Computed values

r²SCAN run on SrNaHg2 (space group Fm-3m) finished: average volume per atom = 28.3 Å³ per atom
r²SCAN run on rock-salt lithium chloride (space group Fm-3m) finished: average volume per atom = 16.7 Å³ per atom; vs expt.: volume 17.00 Å³/atom (diffraction)
PBEsol run on TiVO4 (space group Pnc2) finished: DOS within ~0.4 eV of EF = 0.420 states/eV per atom, spin polarization near EF = 91.41 %, largest single-site spin moment (m_max) = 0.937 Bohr magnetons
PET-OMat-S+D3(BJ) (machine-learned potential) run on zinc-blende gallium arsenide finished: GH = 39.25 GPa, Young's modulus E in the Hill approximation = 98.36 GPa, elastic modulus C11 = 102.4 GPa, elastic modulus C12 = 48.41 GPa, elastic modulus C44 = 50.47 GPa, Poisson's ratio νH in the Hill approximation = 0.253; vs expt.: shear modulus 48.8 GPa (zincblende, isotropic polycrystal average), Young's modulus 117 GPa, C11 118.8 GPa (single crystal, 300 K), C12 53.8 GPa (zincblende, 300 K, recommended value), C44 59.6 GPa (zincblende), Poisson's ratio 0.24
PBEsol run on Ge4S2TeSe (space group Pm), 3 + 3 superlattice finished: average distance d_avg from Te to the 6 nearest atoms = 2.920 Å, average distance d_avg from Se to the 6 nearest atoms = 2.809 Å
PBEsol run on TiAl (titanium aluminide) (space group P-6m2), 1 + 1 superlattice (remark: doubtful: the average over energy may be far from the value at the Fermi level itself, and can even change the other way) finished: DOS within ~0.4 eV of EF = 1.069 states/eV per atom
PET-OMat-S (machine-learned potential) run on SnCdSeS (space group R3m), 1 + 1 superlattice finished: average volume per atom = 24.5 Å³ per atom
HSE06 run on GaSe (gallium selenide), freestanding sheet finished: ionization potential (IP) = 6.31 eV